Simulation summary

1. YMnSi (P4/nmm), on the lattice of LaMnSi: vdW-DF-cx density of states within about 0.2 eV of the Fermi level 0.700 states/eV per atom, spin polarisation near the Fermi level -60.08 %, largest spin moment on one atom 2.188 μB
2. rhombohedral ordered Sn₀.₄Ge₀.₆ (R3m, No. 160): DFT (LDA) density of states within about 0.2 eV of the Fermi level 0.054 states/eV per atom
3. SrRuIrS6 (P312): DFT-HSE06 density of states within about 0.2 eV of the Fermi level 0.201 states/eV per atom
4. tetragonal AlAu₂Cd (P4/mmm, No. 123): r2SCAN+SOC density of states within about 0.2 eV of the Fermi level 0.238 states/eV per atom, mean Fermi velocity 11.68 10⁵ m/s
5. trigonal Zn₂MgSrGe₂ (P-3m1, No. 164), under biaxial strain of -2.4% in the (0001) plane, other dimensions fixed: DFT-PBEsol density of states within about 0.2 eV of the Fermi level 0.172 states/eV per atom, mean in-plane stress, positive in tension -4.876 GPa
6. tetragonal AgPtMg₂ (P4/mmm, No. 123): DFT-r2SCAN (remark: doubtful) density of states within about 0.2 eV of the Fermi level 0.300 states/eV per atom
7. tetragonal Al₃Ir₂Fe (P4/mmm, No. 123): DFT-PBEsol density of states within about 0.2 eV of the Fermi level 0.533 states/eV per atom, shear modulus (Hill average) 135.6 GPa, Young's modulus (Hill average) 340.1 GPa, elastic constant C11 396.2 GPa, elastic constant C12 146.0 GPa, elastic constant C13 148.0 GPa
8. Ir: DFT-PBEsol density of states within about 0.2 eV of the Fermi level 0.913 states/eV per atom, mean Fermi velocity 7.899 10⁵ m/s, Drude plasma energy (mean over directions) 10.74 eV, resistivity times mean free path, ρλ (mean over directions) 3.674 10⁻¹⁶ Ω m²; vs measured: Ir (Fm-3m): product of resistivity and mean free path = 3.8 10⁻¹⁶ Ω m² (film, 295 K, by Fuchs' model, Fuchs-Sondheimer fit of resistivity against thickness)
9. trigonal Ge₅Si₂C (P3m1, No. 156), uniaxial strain ε = +0.75% along [11-20]: DFT-r2SCAN density of states within about 0.2 eV of the Fermi level 0.061 states/eV per atom, energy relative to the unstrained cell 0.492 meV/atom, uniaxial stress, positive in tension 1.070 GPa
10. orthorhombic AlAgAu₂ (Immm, No. 71): DFT (LDA) density of states within about 0.2 eV of the Fermi level 0.282 states/eV per atom, mean Fermi velocity 10.46 10⁵ m/s
11. orthorhombic Cu₂Ni₃La (Cmmm, No. 65): r2SCAN+rVV10 density of states within about 0.2 eV of the Fermi level 0.557 states/eV per atom
12. rhombohedral NiPd₂Ge₄ (R-3m, No. 166): HSE12s+SOC density of states within about 0.2 eV of the Fermi level 0.293 states/eV per atom
13. Mg2ZrLi (P4/mmm): DFT-HSE06 density of states within about 0.2 eV of the Fermi level 0.621 states/eV per atom, mean Fermi velocity 4.921 10⁵ m/s
14. cubic GaTa₃ (Pm-3n, No. 223): DFT (LDA) density of states within about 0.2 eV of the Fermi level 1.315 states/eV per atom
15. cubic CoV₃ (Pm-3n, No. 223): MN12-SX density of states within about 0.2 eV of the Fermi level 0.351 states/eV per atom
16. tetragonal Ag₂Pd₄La (I4/mmm, No. 139): DFT-r2SCAN density of states within about 0.2 eV of the Fermi level 0.397 states/eV per atom
17. tetragonal ZnNi₆W (P4/mmm, No. 123), under biaxial strain of +1% in the (001) plane: DFT-PBEsol density of states within about 0.2 eV of the Fermi level 0.286 states/eV per atom, energy relative to the unstrained cell 2.080 meV/atom, mean in-plane stress, positive in tension 2.906 GPa
18. orthorhombic InBNP (Pmc2₁, No. 26): DFT (LDA) density of states within about 0.2 eV of the Fermi level 0.093 states/eV per atom
19. cubic ZnAuZrMg (F-43m, No. 216), same cell size and shape as MgZrAuAg: r2SCAN+SOC density of states within about 0.2 eV of the Fermi level 0.387 states/eV per atom, mean Fermi velocity 5.935 10⁵ m/s
20. SnZr3CGe3 (P3m1): DFT-HSE06 density of states within about 0.2 eV of the Fermi level 0.401 states/eV per atom
21. cubic SnLa₃O (Pm-3m, No. 221): DFT-r2SCAN density of states within about 0.2 eV of the Fermi level 0.933 states/eV per atom
22. tetragonal YEu₄Ba (P4/mmm, No. 123): DFT-r2SCAN density of states within about 0.2 eV of the Fermi level 1.424 states/eV per atom, spin polarisation near the Fermi level 40.77 %, largest spin moment on one atom 7.538 μB
23. D1a Ni₄W, uniaxial strain ε = +2.4% along [110]: DFT-HSE06 density of states within about 0.2 eV of the Fermi level 0.502 states/eV per atom, energy relative to the unstrained cell 4.532 meV/atom, uniaxial stress, positive in tension 5.380 GPa
24. trigonal Zn₃Ba₂ (P-3m1, No. 164): HSEsol+SOC density of states within about 0.2 eV of the Fermi level 0.640 states/eV per atom
25. V2MoSi2 (P4/mbm): rSCAN density of states within about 0.2 eV of the Fermi level 0.740 states/eV per atom
26. orthorhombic Mo₃Co (Immm, No. 71), uniaxial strain ε = +0.5% along [001]: r2SCAN+rVV10 density of states within about 0.2 eV of the Fermi level 0.742 states/eV per atom, mean Fermi velocity 4.584 10⁵ m/s, spin polarisation near the Fermi level 6.80 %, largest spin moment on one atom 1.850 μB, energy relative to the unstrained cell 0.240 meV/atom, uniaxial stress, positive in tension 1.226 GPa
27. hexagonal Sc₄ZnC₂S (P-6m2, No. 187): optPBE-vdW density of states within about 0.2 eV of the Fermi level 0.795 states/eV per atom
28. Ti2CuAl3 (R-3m), +1.5% biaxial strain in the (11-20) plane: DFT (LDA) density of states within about 0.2 eV of the Fermi level 1.024 states/eV per atom, largest spin moment on one atom 0.000 μB
29. tetragonal PdWTiHf (P4mm, No. 99): AM05+SOC density of states within about 0.2 eV of the Fermi level 0.717 states/eV per atom, mean Fermi velocity 3.700 10⁵ m/s
30. rhombohedral InZr₂N (R-3m, No. 166): DFT (LDA) density of states within about 0.2 eV of the Fermi level 0.432 states/eV per atom, mean Fermi velocity 3.685 10⁵ m/s
31. monoclinic ordered Ba₂CuSb₁.₅P₀.₅ (Cm, No. 8): DFT (LDA) density of states within about 0.2 eV of the Fermi level 0.540 states/eV per atom
32. SrLaAu2Sb2 (P-3m1): DFT-PBEsol density of states within about 0.2 eV of the Fermi level 0.371 states/eV per atom, shear modulus (Hill average) 30.73 GPa, Young's modulus (Hill average) 79.35 GPa, elastic constant C11 136.4 GPa, elastic constant C12 62.34 GPa, elastic constant C13 38.48 GPa